cubic SrF2 in No. 225 by DFT (LDA) → volume 15.1 Å³/atom [lab value: volume = 15.54 Å³/atom (diffraction)]
B19′ NiTi by PET-OMat-S (machine-learned potential) → volume 13.7 Å³/atom [lab value: volume = 13.70 Å³/atom (diffraction)]
Ba2AgIrS4 in No. 12, 1/1 superlattice by DFT-r2SCAN → volume 25.9 Å³/atom
Cr3Si-type V3Au by SevenNet-0 (machine-learned potential) → volume 14.5 Å³/atom [lab value: V3Au (Pm-3m): volume = 15.57 Å³/atom (diffraction)]
Ga4Se4TeS in Imm2, 1 + 1 superlattice by DFT-HSE06 → volume 28.7 Å³/atom
TiGeO4 in No. 65, 1/1 superlattice by SCAN → volume 9.9 Å³/atom
Fe2Co4ZnSi in No. 123, 1/1 superlattice by DFT-PBEsol → volume 10.8 Å³/atom
IrSeF in P3m1 by r2SCAN+D3(BJ) → volume 16.6 Å³/atom
Y4PdAuPb2 in No. 6, 1/1 superlattice by DFT-r2SCAN → volume 26.2 Å³/atom
WC-type RuB by MS-PBEl → volume 10.0 Å³/atom
Ga2S2Te in No. 109 by r2SCAN+rVV10 → volume 25.3 Å³/atom
CoNiPt2 in Pmmm, 2 + 2 superlattice by DFT-PBEsol → volume 12.9 Å³/atom
Mo2Fe3Co2Ni3 in No. 6, 1/1 superlattice by DFT-PBEsol → volume 11.4 Å³/atom
Sc4SbAsS2 in No. 166, 1/1 superlattice by DFT-r2SCAN → volume 20.2 Å³/atom
LaYTa2O8 in No. 3, 1/1 superlattice by SevenNet-0 (machine-learned potential) → volume 13.4 Å³/atom
Ir4CoPtNi2 in No. 115, 1/1 superlattice by PET-OMat-S (machine-learned potential) → volume 13.3 Å³/atom
In2SeS in No. 129, 4/4 superlattice by DFT-r2SCAN → volume 24.0 Å³/atom
Hf2Zr2CN2 in No. 3, 2/2 superlattice by DFT-PBEsol → volume 13.6 Å³/atom
Mo4Rh2CoNi in No. 25, 1/1 superlattice by SevenNet-0 (machine-learned potential) → volume 14.0 Å³/atom
Ti2Ni3 in No. 63 by MACE-MPA-0 (machine-learned potential) → volume 12.9 Å³/atom
Cu4Ge2Se3S3 in Pmm2, 1 + 1 superlattice by DFT-PBEsol → volume 19.5 Å³/atom
Ta3Al in No. 63 by optB86b-vdW → volume 17.3 Å³/atom
TiNiPt2AlGa in No. 25, 1/1 superlattice by DFT-r2SCAN → volume 14.2 Å³/atom
PdNi3Ge2 in No. 99 by PET-OMat-S (machine-learned potential) → volume 13.2 Å³/atom
TiV2MoN2 in No. 44 by PET-OMAD-S (machine-learned potential) → volume 11.1 Å³/atom
WRh in Pmma by PET-OMat-S (machine-learned potential) → volume 14.9 Å³/atom
Ba2SrMgSe2S2 in No. 6, 1/1 superlattice by DFT-r2SCAN → volume 29.3 Å³/atom
Nb5V5Pd2 in Pmma, 2 + 2 superlattice by DFT-PBEsol → volume 15.3 Å³/atom
TaNbS4 in No. 164, 2/2 superlattice by rVV10 → volume 19.8 Å³/atom
AuAlSn in No. 59, 2/2 superlattice by DFT-PBEsol → volume 21.5 Å³/atom
Ba2Ca2Mg3Cd in Fmmm, 1 + 1 superlattice by DFT-PBEsol → volume 33.5 Å³/atom
Fe3Pd2Pt2Ni in No. 129, 2/2 superlattice by rVV10 → volume 14.1 Å³/atom